Calculated properties

According to DFT (r2SCAN), strontium hafnate [Pm-3m] (at 20 GPa) (remark: doubtful) has a unit-cell edge length a of 3.982 Å, an avg. NN distance rNN of 2.156 Å and a mean Hf-site bond distance (CN = 6) of 1.991 Å. In the lab, SrHfO3 (E2_1 (perovskite type), Pm-3m) at ambient pressure shows a = 4.08 Å.
According to DFT (PBEsol), a sheet of AuBr (+3% uniaxial strain in its plane, at right angles to a shortest lattice vector) (remark: doubtful) has a unit-cell edge length a of 5.826 Å, an avg. NN distance rNN of 2.486 Å, a minimum first-shell coordination distance d_min of Br of 2.486 Å and a distance from bromine to the furthest atom in its first coordination sphere of 2.486 Å.
According to DFT (PBE), ZrTiN2O [Cc] (-1% biaxial strain in the (001) plane) has a unit-cell edge length a of 8.998 Å, a unit cell dimension b of 5.361 Å, a unit-cell parameter c of 5.776 Å, a ρ of 5.210 g/cc, an avg. NN distance rNN of 1.955 Å and a minimum first-shell coordination distance d_min of O of 1.990 Å.
At the DFT (PBE) level, PZT 60/40 [R3m] shows a unit-cell edge length a of 5.812 Å, a unit-cell parameter c of 36.32 Å, a ρ of 7.715 g/cc and an avg. NN distance rNN of 2.076 Å.
At the PBE+U level, Eu2MgMoO6 [Fm-3m] shows a unit-cell edge length a of 7.967 Å.
At the DFT (PBEsol) level, BFN [P4/mmm] (remark: not the ground state) shows a unit-cell edge length a of 3.986 Å, a unit-cell parameter c of 8.204 Å, a ρ of 6.619 g/cc, an avg. NN distance rNN of 2.132 Å, a minimum first-shell coordination distance d_min of Nb of 1.961 Å and a distance from niobium to the furthest atom in its first coordination sphere of 1.993 Å.
According to DFT (PBE), SnSi4Ge5 [R3m] (+1% biaxial strain in the (11-20) plane) has a unit-cell edge length a of 4.067 Å, a unit-cell parameter c of 50.24 Å, a ρ of 4.145 g/cc, an avg. NN distance rNN of 2.462 Å, a minimum first-shell coordination distance d_min of Sn of 2.584 Å and a distance from tin to the furthest atom in its first coordination sphere of 2.637 Å.
According to DFT (r2SCAN), Sn2Si [Imma] has a unit-cell edge length a of 4.333 Å, a unit cell dimension b of 4.380 Å, a unit-cell parameter c of 18.73 Å, a ρ of 4.961 g/cc, an avg. NN distance rNN of 2.634 Å and a minimum first-shell coordination distance d_min of Sn of 2.633 Å.
At the r2SCAN+D3(BJ) level, Sc4SeTe5 [Cm] (at 4 GPa) shows a unit-cell edge length a of 14.33 Å, a unit cell dimension b of 3.791 Å, a unit-cell parameter c of 9.511 Å, a ρ of 5.796 g/cc, an avg. NN distance rNN of 2.757 Å and a mean Sc-site bond distance (CN = 5) of 2.837 Å.
According to DFT (PBE), InAuNiSn [P3m1] has a unit-cell edge length a of 4.205 Å, a unit-cell parameter c of 5.292 Å, a ρ of 10.02 g/cc and an avg. NN distance rNN of 2.657 Å.
According to DFT (PBE), In3AuSn [Cm] (-3% uniaxial strain along [010]) has a unit-cell edge length a of 6.779 Å, a unit cell dimension b of 3.604 Å, a unit-cell parameter c of 11.08 Å, a ρ of 8.346 g/cc, an avg. NN distance rNN of 2.966 Å and a minimum first-shell coordination distance d_min of In of 2.838 Å.
At the PBE+U level, Cs2LiNi3F12 [C2/m] shows a unit-cell edge length a of 12.23 Å, a unit cell dimension b of 7.285 Å, a unit-cell parameter c of 7.135 Å and a conventional unit cell angle β of 123.4 degrees.
At the PBE+D3(BJ) level, Mo2S2SeTe [P3m1] shows a unit-cell edge length a of 3.263 Å, a unit-cell parameter c of 25.22 Å, a ρ of 6.605 g/cc and an avg. NN distance rNN of 2.489 Å.
At the PBE+D3(BJ) level, HfSSe [P3m1] shows a unit-cell edge length a of 3.661 Å, a unit-cell parameter c of 17.72 Å, a ρ of 7.013 g/cc, an avg. NN distance rNN of 2.598 Å, a minimum first-shell coordination distance d_min of Hf of 2.539 Å and a distance from hafnium to the furthest atom in its first coordination sphere of 2.672 Å.
At the DFT (PBE) level, Dy3Ni7Ge4 [Pnnm] shows a unit-cell edge length a of 8.829 Å, a unit cell dimension b of 12.32 Å and a unit-cell parameter c of 3.982 Å.
According to rev-vdW-DF2, ScGe2SbTe5 [P3m1] (+2% biaxial strain in the (0001) plane) has a unit-cell edge length a of 4.299 Å, a unit-cell parameter c of 16.77 Å, a ρ of 5.877 g/cc, an avg. NN distance rNN of 2.950 Å, a minimum first-shell coordination distance d_min of Sc of 2.907 Å and a distance from scandium to the furthest atom in its first coordination sphere of 3.033 Å.
According to DFT (PBE), PtSiCSn [P3m1] (at 9 GPa) has a unit-cell edge length a of 3.212 Å, a unit-cell parameter c of 13.93 Å, a ρ of 9.448 g/cc, an avg. NN distance rNN of 2.114 Å, a minimum first-shell coordination distance d_min of Sn of 2.080 Å and a distance from tin to the furthest atom in its first coordination sphere of 2.727 Å.
At the DFT (r2SCAN) level, anti-Ruddlesden-Popper Ba4Sb2O [I4/mmm] (-1.5% uniaxial strain along [110]) shows a unit-cell edge length a of 5.245 Å, a unit-cell parameter c of 18.43 Å, a ρ of 5.297 g/cc, an avg. NN distance rNN of 3.032 Å, a minimum first-shell coordination distance d_min of O of 2.623 Å and a distance from oxygen to the furthest atom in its first coordination sphere of 2.623 Å. In experiments on unstrained Ba4Sb2O (I4/mmm), a = 5.116, c = 17.946 Å (diffraction).
At the DFT (PBE) level, HfZr2TiO8 [I-4] shows a unit-cell edge length a of 5.059 Å, a unit-cell parameter c of 10.54 Å, a ρ of 6.611 g/cc and an avg. NN distance rNN of 1.984 Å.
According to DFT (PBEsol), Al2RuFeO6 [R3] (remark: doubtful) has a unit-cell edge length a of 4.932 Å, a unit-cell parameter c of 13.33 Å, a ρ of 5.445 g/cc, an avg. NN distance rNN of 1.895 Å, a minimum first-shell coordination distance d_min of O of 1.857 Å and a distance from oxygen to the furthest atom in its first coordination sphere of 2.086 Å.
At the DFT (PBE) level, TaNi6Al [P6_3/mmc] shows a unit-cell edge length a of 5.114 Å and a unit-cell parameter c of 8.296 Å. In the lab, it shows a = 5.122 Å (hexagonal D0_24, polycrystal, phase within multiphase Ni-Al-Ta alloy, composition near nominal, X-ray diffraction).
At the PBE+U level, Y2FeCoO6 [P21/c] shows a unit-cell edge length a of 5.256 Å, a unit cell dimension b of 5.549 Å, a unit-cell parameter c of 9.164 Å and a conventional unit cell angle β of 124.6 degrees.
According to DFT (PBEsol), Sn2GeSi [P-4m2] (-0.5% biaxial strain in the (001) plane) has a unit-cell edge length a of 4.263 Å, a unit-cell parameter c of 6.071 Å, a ρ of 5.089 g/cc, an avg. NN distance rNN of 2.609 Å, a minimum first-shell coordination distance d_min of Si of 2.601 Å and a distance from silicon to the furthest atom in its first coordination sphere of 2.601 Å.
According to DFT (PBE), raspite (PbWO4) [P21/c] (+1% uniaxial strain along [100]) has a unit-cell edge length a of 5.754 Å, a unit cell dimension b of 5.066 Å, a unit-cell parameter c of 13.90 Å, a ρ of 7.926 g/cc, an avg. NN distance rNN of 1.943 Å and a minimum first-shell coordination distance d_min of W of 1.791 Å. In the lab, PbWO4 (P21/c) shows a = 5.566 Å (single crystal, single-crystal X-ray diffraction, on the paper's own axes). In the lab, unstrained PbWO4 (II (wolframite type), P21/c) shows a density of 8.45 g/cm³ (calculated from cell).
According to DFT (LDA), Y2NF2Br [P-6m2] (at 4.5 GPa) has a unit-cell edge length a of 3.850 Å, a unit-cell parameter c of 15.06 Å, a ρ of 5.320 g/cc, an avg. NN distance rNN of 2.322 Å, a minimum first-shell coordination distance d_min of Y of 2.223 Å and a distance from yttrium to the furthest atom in its first coordination sphere of 2.277 Å.
According to DFT (PBEsol), Pb2SnTiO6 [P4/mmm] (at 3 GPa) has a unit-cell edge length a of 3.988 Å, a unit-cell parameter c of 7.925 Å, a ρ of 8.920 g/cc, an avg. NN distance rNN of 2.121 Å, a minimum first-shell coordination distance d_min of Pb of 2.756 Å and a distance from lead to the furthest atom in its first coordination sphere of 2.867 Å.
According to DFT (r2SCAN), B20 cobalt monosilicide [P2_13] (at 2 GPa) has a unit-cell edge length a of 4.371 Å, a ρ of 6.919 g/cc, an avg. NN distance rNN of 2.289 Å, a minimum first-shell coordination distance d_min of Co of 2.289 Å, a distance from cobalt to the furthest atom in its first coordination sphere of 2.690 Å and a ΔV/V of -0.792 %. As measured, CoSi (B20, P213) at ambient pressure has a density of 6.5 g/cm³. As measured, CoSi (FeSi type (B20), P213) at ambient pressure has a = 4.44 Å.
According to DFT (PBEsol), Fe4Co3Pt [Cmmm] (-2% uniaxial strain along [010]) has a unit-cell edge length a of 6.514 Å, a unit cell dimension b of 7.542 Å, a unit-cell parameter c of 3.777 Å, a ρ of 10.65 g/cc, an avg. NN distance rNN of 2.444 Å and a minimum first-shell coordination distance d_min of Fe of 2.400 Å.
According to DFT (PBE), WMoN2 [Pmm2] has a unit-cell edge length a of 2.872 Å, a unit cell dimension b of 2.881 Å, a unit-cell parameter c of 4.980 Å, a ρ of 12.41 g/cc and an avg. NN distance rNN of 2.179 Å.
According to DFT (PBEsol), GeSb2Te4 [I-4m2] has a unit-cell edge length a of 6.016 Å, a unit-cell parameter c of 11.88 Å, a ρ of 6.382 g/cc and an avg. NN distance rNN of 2.969 Å. Experiment gives GeSb2Te4 (stable, layered, R-3m) a density of 6.467 g/cm³ (calculated from lattice parameters).
At the DFT (PBEsol) level, NbPF [Cmmm] shows a unit-cell edge length a of 7.687 Å, a unit cell dimension b of 9.213 Å, a unit-cell parameter c of 2.699 Å, a ρ of 4.965 g/cc, an avg. NN distance rNN of 2.271 Å and a minimum first-shell coordination distance d_min of Nb of 2.156 Å.
At the DFT (PBE) level, In2AsSb [Pmn2_1] shows a unit-cell edge length a of 4.534 Å, a unit cell dimension b of 9.081 Å, a unit-cell parameter c of 6.395 Å, a ρ of 5.378 g/cc and an avg. NN distance rNN of 2.724 Å.